GeSi₃C₃Sn (R3m, No. 160)
functional: MACE-MPA-0 (machine-learned potential)
formation energy per atom: 0.24 eV atom⁻¹

K2MgZnF6 (Fm-3m)
functional: r²SCAN+D3(BJ)
⟨ε∞⟩: 2.131
direction-averaged n(0): 1.460
ne − no: 0.000

HfFeSi (Pnma, No. 62), (010) face, 7.9 Å thick film
functional: PET-OMat-S (machine-learned potential)
E_surf: 2.43 J m⁻²

SnC (R3m, No. 160), Ga_Sn center (site 5 of 7), with 14.3% gallium
functional: LAK
calculated max. energy gap near EF: 1.186 eV
calculated gap between the highest occupied and lowest unoccupied levels: 0.000 eV

rhombohedral WS₂
functional: DFT (LDA)
volume: 17.2 Å3/atom
lab value: volume 17.74 Å³/atom (diffraction)

PbGe₇ (P3m1, No. 156), Al_Ge center (site 1 of 7), substituted fraction x = 1/28
functional: DFT (PBEsol)
unit-cell parameter a: 4.096 Å
unit-cell edge length c: 13.67 Å
avg. dopant–NN distance (4 neighbors): 2.470 Å
relative change in volume per atom: -0.037 %

Mg₂SSe (C2/m, No. 12), -2.4% biaxial epitaxial strain on (112̄0), i.e. {110} referred to the cubic parent cell
functional: DFT (PBEsol)
calculated max. energy gap near EF: 1.792 eV
calculated gap between the highest occupied and lowest unoccupied levels: 1.792 eV

Ti₂Si₃Ge (C2, No. 5), (100) face, 4.2 Å thick film
functional: DFT (PBE)
DOS near EF (about ±0.2 eV): 0.645 states/eV per atom

Ga2PAs (Pm), Si substituting for As (site 1 of 3), 1 in 6
functional: PBEsol+D3(BJ)
calculated max. energy gap near EF: 0.728 eV
calculated gap between the highest occupied and lowest unoccupied levels: 0.000 eV
lab value: undoped Ga2PAs (alloy, F-43m): band gap 2.0 eV (300 K)

ScGe₂SbTe₅ (P3m1, No. 156), Sb_Ge⁰ center (site 1 of 2), 36-atom host supercell, chemical potentials taken from the elemental phases
functional: PET-OMAD-S (machine-learned potential)
remark: doubtful: it includes the strain energy of another functional's geometry
formation energy: 0.19 eV

CdZn₅O₆ (P3m1, No. 156), Al_Zn center (site 2 of 5), substituted fraction x = 1/20
functional: DFT (PBEsol)
remark: doubtful
substitution energy E_sub: -3.23 eV

Sc₂O₂Se (I4/mmm, No. 139)
functional: B3LYP
calculated band gap Eg: 2.49 eV

InGaSe2 (P63mc), sheet, 3 layers
functional: r²SCAN+D3(BJ)
remark: doubtful
IP: 6.00 eV

PtP₂SnSe₆ (C2, No. 5), ultrathin sheet, 2-layer-thick film
functional: rev-vdW-DF2
average nearest-neighbor distance: 2.303 Å
geometric thickness (center to center of the outermost atoms): 10.82 Å
average spacing between adjacent layers: 6.819 Å

MgSiO₃ (C2/m, No. 12)
functional: DFT (PBE)
remark: doubtful: it includes the strain energy of another functional's geometry
formation energy per atom: -2.58 eV atom⁻¹
lab value: MgSiO3 (I): formation enthalpy -1548.9 kJ/mol (298.15 K, HF solution calorimetry)

Mg2CdZnTe4 (P3m1), neutral Te vacancy (next to 4 Mg), 32-atom cell, from the pure elements
functional: WC
remark: doubtful: it includes the strain energy of another functional's geometry
formation energy: 3.28 eV

Cs₂AgSbCl₆ (I4/mmm, No. 139), S_Cl center, substituted fraction x = 1/18
functional: DFT (PBE)
calculated max. energy gap near EF: 1.050 eV
calculated gap between the highest occupied and lowest unoccupied levels: 0.000 eV

Be₂Ta (Fd3̄m, No. 227)
functional: r²SCAN+SOC
DOS near EF (about ±0.4 eV): 0.583 states/eV per atom

3R-MoS₂, ultrathin sheet, 5-layer-thick film
functional: DFT (PBEsol)
hole eff. mass (directional harmonic avg.): 0.689 m0

zinc-blende BP (F-43m), (110) surface, 16.0 Å film
functional: DFT (PBEsol)
IP: 5.48 eV

NaTl-type LiCd, (111) face, 3.8 Å thick film
functional: BLYP
remark: doubtful
DOS near EF (about ±0.2 eV): 0.302 states/eV per atom

Bi₂InSbTe₃Se₃, Sb_Bi⁰ center (next to 4 Se and 2 Te) in a sheet, 20-atom simulation cell
functional: PBE+D3(BJ)
IP: 5.42 eV

IrPtSi2 (P21/m), (010) surface, 8.9 Å film
functional: DFT (PBEsol)
remark: doubtful: it includes the strain energy of another functional's geometry
E_surf: 2.14 J m⁻²

InGa₃P₃Sb (P1, No. 1)
functional: GFN1-xTB (tight binding)
volume: 24.3 Å3/atom